Mo2V3Nb2 (10-11) surface (space group R-3m), 11.2 Å thin film; r2SCAN; electronic density of states near the Fermi level (within about 0.2 eV) 1.052 states/eV per atom
Ga2In3P5 (space group C2), As_P (site 1 of 3), substituted fraction x = 1/15; r2SCAN; calculated largest eigenvalue gap in the neighborhood of the Fermi level 1.365 eV; calculated HOMO-LUMO energy gap ΔEHL 1.365 eV
SnPbLa2O6 (space group R3); vdW-DF (remark: doubtful); electron effective mass 1.53 mₑ
HfPd4Au4 (space group I4/mmm); r2SCAN; atomic volume 16 A^3/atom
PdCsF6 (space group R-3m), Cu_Pd, substituted fraction x = 1/8; MACE-MPA-0 (machine-learned potential); ΔE_sub 1.5 eV
beta-MgMoO4 (space group C2/m), Ga substituting for Mg (site 2 of 2), 25% Ga; HSE06; calculated largest eigenvalue gap in the neighborhood of the Fermi level 3.124 eV; calculated HOMO-LUMO energy gap ΔEHL 1.503 eV; net μ_spin per cell 1 μB; vs experiment: undoped MgMoO4 (C2/m): band gap 4.97 eV (single crystal, optical absorption edge)
MnSe (space group Amm2), Sb_Se (5-fold site), substituted fraction x = 1/12; LDA (remark: doubtful: the moment doesn't fit the electron count, so bands are partly filled on this k-mesh); net μ_spin per cell 0.791 μB; maximum local spin moment 4.404 μB
Li2Cs3Br5 (space group Imm2), Vac_Cs^{0} (site 2 of 2), 30-atom supercell; r2SCAN+D4 (remark: doubtful: the moment doesn't fit the electron count, so bands are partly filled on this k-mesh); net μ_spin per cell 0.667 μB; maximum local spin moment 0.112 μB
Cu8CaAs4 (space group I4/m); PBEsol; electronic density of states near the Fermi level (within about 0.4 eV) 0.318 states/eV per atom; VRH shear modulus G 23.69 GPa; Young's modulus (Voigt–Reuss–Hill average) 65.26 GPa; elastic stiffness constant C11 117.3 GPa; elastic stiffness constant C12 68.62 GPa; elastic stiffness constant C13 71.81 GPa
Sn2Sb2Se5 (space group P-3m1), S_Se (next to 3 Sb), 2.86% S doping; HSE06; calculated largest eigenvalue gap in the neighborhood of the Fermi level 0.376 eV; calculated HOMO-LUMO energy gap ΔEHL 0.376 eV
Al2Ga5As6Sb (space group R3m), Vac_Ga^{0} (site 4 of 5), 42 atoms per supercell, pure elements as reference; r2SCAN+D3(BJ) (remark: doubtful: it includes the strain energy of another functional's geometry); defect formation energy 3.7 eV
cubic perovskite MoBaO3, Cd_Mo, substituted fraction x = 1/8; r2SCAN; cell length a 4.070 angstrom; doped-site bond distance d_avg, averaged over the 6 nearest neighbours 2.176 angstrom; atomic volume change ΔΩ/Ω0 2.429 %
ZrHf4S6Se4 (space group P3m1), As_Se (site 2 of 4), substituted fraction x = 1/12; HSE06+D3(BJ); calculated largest eigenvalue gap in the neighborhood of the Fermi level 0.700 eV; calculated HOMO-LUMO energy gap ΔEHL 0.000 eV
Zn4Ca5Ge, (110) thin film, ≈10-Å-thick layer with the outermost Ca substituted by Li, indices in the ordered crystal's lattice basis; r2SCAN; electronic density of states near the Fermi level (within about 0.2 eV) 0.431 states/eV per atom
La2Au3Al4Ge (space group P-4m2), neutral La interstitial, 30-atom cell; HSE06; electronic density of states near the Fermi level (within about 0.4 eV) 0.279 states/eV per atom
HfPtPd2 (space group Cmcm), (001) surface, 6.9 Å film; r2SCAN; mean nearest-neighbour distance 2.726 angstrom; slab thickness between the outermost nuclei 4.637 angstrom; shortest nearest-neighbor distance 2.680 angstrom
Ti2Mo6Al (space group C2/m); LDA; electronic density of states near the Fermi level (within about 0.2 eV) 0.836 states/eV per atom
NiMn2O8 (space group P-3); MS-B86bl; calculated electronic band gap 0.8 eV
Zn2ZrY (space group P4/mmm); PBEsol; elastic-constant Debye temperature TD 294.1 K
ZrCdF6 (001) surface (space group Fm-3m), 16.9 Å thin film; HSEsol; ionization potential (IP) 11.4 eV
Ru2Pt2NiAl5 (space group P4/mmm); PBEsol; formation energy -0.8 eV atom⁻¹
CdAg2P2S6 (space group C2/c); r2SCAN+D4 (remark: doubtful: it includes the strain energy of another functional's geometry); formation energy -0.5 eV atom⁻¹
WNb2S5Se (space group Cm), Vac_W^{0}, 36-atom supercell; mBEEF; electronic density of states near the Fermi level (within about 0.4 eV) 0.535 states/eV per atom
Pt7Cu (space group Fm-3m); r2SCAN; cell length a 7.806 angstrom; vs experiment: a = 7.789 Å (kitagohaite, Ca7Ge type, powder XRD)
InPd2Ti (10-10) surface (space group P63/mmc), 7.6 Å thin film; optPBE-vdW; vacuum work function 4.7 eV
CoLa4Te2 (100) surface (space group I4/mmm), 12.1 Å thin film; PBEsol; vacuum work function 2.6 eV
ZnLiPO4 (space group I-4); MACE-MPA-0 (machine-learned potential); atomic volume 12 A^3/atom; vs experiment: ZnLiPO4 (Cc): volume 11.97 Å³/atom (diffraction)
Al2ScLa (space group Fm-3m), Sc_Al^{0}, 32 atoms per supercell, pure elements as reference; HSE06 (remark: doubtful: it includes the strain energy of another functional's geometry); defect formation energy 0.9 eV
La4Te7 (space group Cmm2), Vac_Te^{0} (5-fold site), 33-atom supercell; PBEsol (remark: doubtful: it relaxed to a cell whose proportions differ from the given one's by over 8%); electronic density of states near the Fermi level (within about 0.4 eV) 0.294 states/eV per atom
WCaO4 (space group I41/a); SOGGA; formation energy -2.6 eV atom⁻¹; vs experiment: formation enthalpy -387 kcal/mol (298 K)
Hg3Cd3Se2Te4 (space group P1), Vac_Cd^{0} (site 2 of 3), 24 atoms per supercell, pure elements as reference; WC (remark: doubtful: it includes the strain energy of another functional's geometry); defect formation energy 2.2 eV
Ca2Cu2Ga (space group C2/c); PET-MAD-S 1.6 (machine-learned potential); atomic volume 20 A^3/atom